Calculated properties

cubic ZnSe by PBEsol on HSE06 bands with spin–orbit coupling => isotropic average of the electron mobility at room temperature 798.3 cm²/(V s), electron mobility parallel to the applied stress at room temperature 798.3 cm²/(V s), mean transverse electron mobility (⊥ to the loading axis, 300 K) 798.3 cm²/(V s), μ_h (300 K, directional average) 77.41 cm²/(V s), hole mobility parallel to the applied stress at room temperature 77.41 cm²/(V s), mean hole mobility transverse to the applied stress at room temperature 77.41 cm²/(V s); vs lab value: electron mobility 600 cm²/(V s) (295 K), hole mobility 28 cm²/(V s) (zincblende, 300 K, intrinsic)
wurtzite BeTe [P6_3mc] by PBEsol on HSE06 bands with spin–orbit coupling (remark: doubtful) => isotropic average of the electron mobility at room temperature 226.5 cm²/(V s), basal-plane component of the electron mobility tensor at room temperature 295.6 cm²/(V s), c-axis electron mobility μ_n (300 K) 88.30 cm²/(V s), μ_h (300 K, directional average) 1037 cm²/(V s), hole mobility perpendicular to the c axis at room temperature 1293 cm²/(V s); vs lab value: BeTe (zincblende, F-43m): hole mobility 20 cm²/(V s) (298 K)
rhombohedral ordered In0.5Ga0.5N [R3m] by PBEsol on HSE06 bands with spin–orbit coupling => isotropic average of the electron mobility at room temperature 2591 cm²/(V s), basal-plane component of the electron mobility tensor at room temperature 2488 cm²/(V s), c-axis electron mobility μ_n (300 K) 2797 cm²/(V s), electron mobility parallel to the applied stress at room temperature 2797 cm²/(V s), mean transverse electron mobility (⊥ to the loading axis, 300 K) 2488 cm²/(V s), μ_h (300 K, directional average) 85.50 cm²/(V s)
B1 SrS, +3% shear strain between [001] and [110] by PBEsol on HSE06 bands with spin–orbit coupling => isotropic average of the electron mobility at room temperature 55.84 cm²/(V s)
tetragonal ordered ZnS0.5Se0.5 [P-4m2], -2% biaxial strain in the (001) plane by PBEsol on HSE06 bands with spin–orbit coupling => isotropic average of the electron mobility at room temperature 564.3 cm²/(V s), average electron mobility in the strained plane at room temperature 563.2 cm²/(V s), electron mobility perpendicular to the strained plane at room temperature 566.6 cm²/(V s), μ_h (300 K, directional average) 95.33 cm²/(V s), average hole mobility in the strained plane at room temperature 107.4 cm²/(V s), hole mobility μ_h normal to the plane of strain at room temperature 71.20 cm²/(V s)
NaCl-type CaS by PBEsol on HSE06 bands with spin–orbit coupling => isotropic average of the electron mobility at room temperature 79.70 cm²/(V s), average electron mobility in the strained plane at room temperature 79.70 cm²/(V s), electron mobility perpendicular to the strained plane at room temperature 79.70 cm²/(V s)
tetragonal ordered Mg0.5Zn0.5O [P-4m2] by PBEsol on HSE06 bands with spin–orbit coupling => isotropic average of the electron mobility at room temperature 191.3 cm²/(V s), basal-plane component of the electron mobility tensor at room temperature 191.3 cm²/(V s), c-axis electron mobility μ_n (300 K) 191.2 cm²/(V s), average electron mobility in the strained plane at room temperature 191.2 cm²/(V s), electron mobility perpendicular to the strained plane at room temperature 191.3 cm²/(V s)
rhombohedral LiScS2 (lithium scandium sulfide) [R-3m], +0.75% uniaxial strain along [1-100] by PBEsol on HSE06 bands with spin–orbit coupling => isotropic average of the electron mobility at room temperature 69.92 cm²/(V s), electron mobility parallel to the applied stress at room temperature 70.98 cm²/(V s), mean transverse electron mobility (⊥ to the loading axis, 300 K) 69.38 cm²/(V s), μ_h (300 K, directional average) 33.61 cm²/(V s), hole mobility parallel to the applied stress at room temperature 27.02 cm²/(V s), mean hole mobility transverse to the applied stress at room temperature 36.91 cm²/(V s)
w-BN [P6_3mc] by PBEsol on HSE06 bands with spin–orbit coupling => isotropic average of the electron mobility at room temperature 2480 cm²/(V s), basal-plane component of the electron mobility tensor at room temperature 2273 cm²/(V s), c-axis electron mobility μ_n (300 K) 2894 cm²/(V s), μ_h (300 K, directional average) 491.8 cm²/(V s), hole mobility perpendicular to the c axis at room temperature 554.7 cm²/(V s), hole mobility μ_h along [001] at room temperature 366.0 cm²/(V s); vs lab value: BN (cubic, F-43m): electron mobility 200 cm²/(V s) (300 K), hole mobility 500 cm²/(V s) (300 K, p-type, acceptor concentration 5e18 cm-3), hole mobility 500 cm²/(V s) (300 K), hole mobility 500 cm²/(V s) (5e+18 carriers per cm³, Hall mobility, p-type); BN (zincblende, F-43m): electron mobility 200 cm²/(V s) (n-type, highest achieved, donor density 6e16 cm-3)
zinc-blende GaSb [F-43m] by PBEsol on HSE06 bands with spin–orbit coupling => isotropic average of the electron mobility at room temperature 33630 cm²/(V s), μ_h (300 K, directional average) 929.3 cm²/(V s); vs lab value: electron mobility 4000 cm²/(V s) (sphalerite, 298 K), hole mobility 1000 cm²/(V s) (zincblende, 300 K)
rhombohedral TiSiC2 [R3m] by PBEsol on HSE06 bands with spin–orbit coupling (remark: doubtful) => isotropic average of the electron mobility at room temperature 60.04 cm²/(V s), basal-plane component of the electron mobility tensor at room temperature 63.59 cm²/(V s), c-axis electron mobility μ_n (300 K) 52.93 cm²/(V s), average electron mobility in the strained plane at room temperature 63.59 cm²/(V s), electron mobility perpendicular to the strained plane at room temperature 52.93 cm²/(V s)
AgAlS2 [P3m1], -0.75% uniaxial strain along [0001] by PBEsol on HSE06 bands with spin–orbit coupling => isotropic average of the electron mobility at room temperature 62.95 cm²/(V s), electron mobility parallel to the applied stress at room temperature 41.33 cm²/(V s), mean transverse electron mobility (⊥ to the loading axis, 300 K) 73.77 cm²/(V s), μ_h (300 K, directional average) 12.59 cm²/(V s), hole mobility parallel to the applied stress at room temperature 11.23 cm²/(V s), mean hole mobility transverse to the applied stress at room temperature 13.26 cm²/(V s)